First-principles data

## tetragonal K<sub>2</sub>FeGeTe<sub>4</sub> (space group I-42m, #121), +1% uniaxial strain along [001], other dimensions held
SevenNet-l3i5+D3(BJ) (machine-learned potential) results
remark: without LO-TO splitting
top zone-centre optical mode: 201 cm-1

## monoclinic Cu2SiS3 (space group Cc), +1.2% uniaxial strain along [001]
PBEsol results
remark: without LO-TO splitting
top zone-centre optical mode: 539 cm-1

## monoclinic MgCdHg<sub>2</sub>Se<sub>4</sub> (space group Pm, #6), on the lattice of MgCdHg2S4
PBEsol results
remark: without LO-TO splitting
top zone-centre optical mode: 327 cm-1

## rhombohedral tungsten diboride (space group R-3m, #166)
r²SCAN results
remark: without LO-TO splitting
top zone-centre optical mode: 916 cm-1

## TiPdGe (space group P-62m), +2.4% biaxial strain in the (0001) plane
PBEsol results
remark: without LO-TO splitting
top zone-centre optical mode: 259 cm-1

## cubic Hf<sub>3</sub>NbCN<sub>3</sub> (space group Pm-3m, #221)
r²SCAN results
remark: without LO-TO splitting
top zone-centre optical mode: 597 cm-1

## trigonal Li<sub>2</sub>BaCaSb<sub>2</sub> (space group P-3m1, #164)
optB88-vdW results
remark: without LO-TO splitting
top zone-centre optical mode: 375 cm-1

## HfV2PtS8 (space group C2/m)
r²SCAN results
remark: without LO-TO splitting
top zone-centre optical mode: 357 cm-1

## monoclinic Cs<sub>2</sub>RbTlF<sub>4</sub> (space group P2/m, #10)
PBEsol results
remark: without LO-TO splitting
top zone-centre optical mode: 231 cm-1

## tetragonal HfCrN (space group P4/nmm, #129)
PET-OMat-S (machine-learned potential) results
remark: without LO-TO splitting
top zone-centre optical mode: 525 cm-1

## orthorhombic PdO<sub>2</sub>F (space group C222<sub>1</sub>, #20)
SevenNet-0 (machine-learned potential) results
remark: without LO-TO splitting
top zone-centre optical mode: 926 cm-1

## monoclinic Fr<sub>2</sub>CsK<sub>3</sub>Br<sub>6</sub> (space group C2/m, #12)
PBEsol results
remark: without LO-TO splitting
top zone-centre optical mode: 114 cm-1

## orthorhombic BaSrZr<sub>2</sub>O<sub>6</sub> (space group Imm2, #44), on the lattice of BaSrPb2O6
HISS results
remark: without LO-TO splitting
top zone-centre optical mode: 791 cm-1

## monoclinic Sc<sub>6</sub>Bi<sub>2</sub>SbS<sub>3</sub> (space group C2/m, #12), -1.6% uniaxial strain along [010]
MACE-MPA-0 (machine-learned potential) results
remark: without LO-TO splitting
top zone-centre optical mode: 294 cm-1

## zinc-blende magnesium monosulfide
rev-vdW-DF2 results
remark: without LO-TO splitting
top zone-centre optical mode: 333 cm-1
lab value: MgS (Fm-3m): highest zone-centre phonon 240 cm⁻¹ (infrared spectroscopy)

## wurtzite beryllium monoxide (space group P6<sub>3</sub>mc, #186), +3.6% shear strain between [11-20] and [0001]
r²SCAN results
remark: without LO-TO splitting
top zone-centre optical mode: 892 cm-1
lab value: unstrained BeO (bromellite, P63mc): highest zone-centre phonon 1097 cm⁻¹ (Raman)